Calculated properties

Within GGA-PBEsol, ferberite (FeWO<sub>4</sub>) (-1% uniaxial strain parallel to [001]) is found to have a DOS within ~0.4 eV of E<sub>F</sub> of 0.460 states/eV per atom, a spin polarisation of the electronic states near the Fermi level of -99.54 %, a max. atomic spin moment m<sub>s</sub> of 3.538 μB, an E<sub>strain</sub> of 0.771 meV/atom and a σ<sub>uniaxial</sub> (tensile > 0) of -2.174 GPa. Experimentally, unstrained FeWO4 (P2/c) has an ordered moment of 4.75 μB (for Fe, 30 K, neutron powder diffraction).